Sc2InAl2N5 in P-1 | SOGGA11-X | computed smallest direct gap: 5.259 eV
Cd$_2$MgSe$_3$ in Immm, orthorhombic, using the Ca$_2$MgSe$_3$ cell parameters | r2SCAN meta-GGA | computed smallest direct gap: 0.478 eV
KTlBa$_2$Br$_6$ in R3, rhombohedral | BLYP | computed smallest direct gap: 4.429 eV
In$_8$N$_2$AsP$_3$Sb$_2$ in C2, monoclinic | HSE06 hybrid DFT | computed smallest direct gap: 0.334 eV
LaCdPS in R$\bar{3}$m, rhombohedral, sheared by +1.8% between the [0001] and [1$\bar{1}$00] axes | HSE06 hybrid DFT | computed smallest direct gap: 1.250 eV
K$_3$Ag$_2$AuAs$_2$ in C2/m, monoclinic, +2.4% biaxial strain parallel to (001) | HSE06 hybrid DFT | computed smallest direct gap: 1.705 eV
CsKAu$_2$Cl$_8$ in C2, monoclinic, sheared by +3% between the [010] and [001] axes | DFT (PBEsol) | computed smallest direct gap: 2.010 eV
Sr$_2$PI in R$\bar{3}$m, rhombohedral | RS-DDH | computed smallest direct gap: 2.894 eV
PbGe$_2$Si$_5$ in Pmm2, orthorhombic, uniaxially strained by +2.4% along [001], zero transverse strain | HSE06 hybrid DFT | computed smallest direct gap: 0.820 eV
GaAl$_4$N$_2$P$_3$ in I$\bar{4}$m2, tetragonal, uniaxial strain ε = +1% along [001] | LAK | computed smallest direct gap: 0.485 eV
CO$_2$ in R$\bar{3}$c, rhombohedral, at 2 gigapascals | HSE06+D3 | computed smallest direct gap: 8.669 eV
PdO$_2$F$_2$ in P$\bar{1}$, triclinic | HSE06 hybrid DFT | computed smallest direct gap: 2.105 eV
LuNbO$_4$ in I4$_1$/amd, tetragonal | HSE06 hybrid DFT | computed smallest direct gap: 5.645 eV
Sr2InBiO2Te3 in Cm | HSE06 hybrid DFT | computed smallest direct gap: 1.159 eV
PbHfSiO$_5$ in C2/c, monoclinic, using the CaHfSiO$_5$ cell parameters | SCAN0 | computed smallest direct gap: 5.637 eV
Pb$_2$ScBiO$_6$ in Fm$\bar{3}$m, cubic | HSE06 hybrid DFT | computed smallest direct gap: 3.580 eV
α-PbO, uniaxial strain ε = +2% along [110] | PBE0-1/3 | computed smallest direct gap: 4.473 eV; vs experiment: unstrained PbO (P4/nmm): smallest direct gap 2.84 eV (300 K, optical absorption)
SnS2 in P21/c, -3% biaxial strain in the (100) plane, other dimensions held | SCAN | computed smallest direct gap: 2.307 eV; vs experiment: unstrained SnS2 (P-3m1): smallest direct gap 2.88 eV (optical measurement)
Zn$_3$In$_3$Si$_2$TaO$_{14}$ in P321, trigonal | r²SCAN+rVV10 | computed smallest direct gap: 2.632 eV
Xe in Fm-3m | rVV10 | computed smallest direct gap: 5.734 eV; vs experiment: Xe (solid, Fm-3m): band gap 9.27 eV
Au$_2$GeSe$_3$ in Cc, monoclinic | sX-LDA | computed smallest direct gap: 1.603 eV
W$_2$TiS$_5$Te in Cm, monoclinic, ε$_{biax}$ = +1% in the (001) plane, all other strains zero | HSE06+D3 | computed smallest direct gap: 0.885 eV | energy relative to the unstrained cell: 1.474 meV/atom | mean in-plane stress, positive in tension: 1.452 GPa
PbCdS$_2$ in P3m1, trigonal | DFT-LDA | computed smallest direct gap: 1.709 eV
AgAl$_3$Bi$_2$Se$_2$ in P$\bar{4}$m2, tetragonal, at 2 gigapascals | sX-LDA (remark: doubtful: the gap is so narrow that the bands may be crossed or inverted) | computed smallest direct gap: 0.139 eV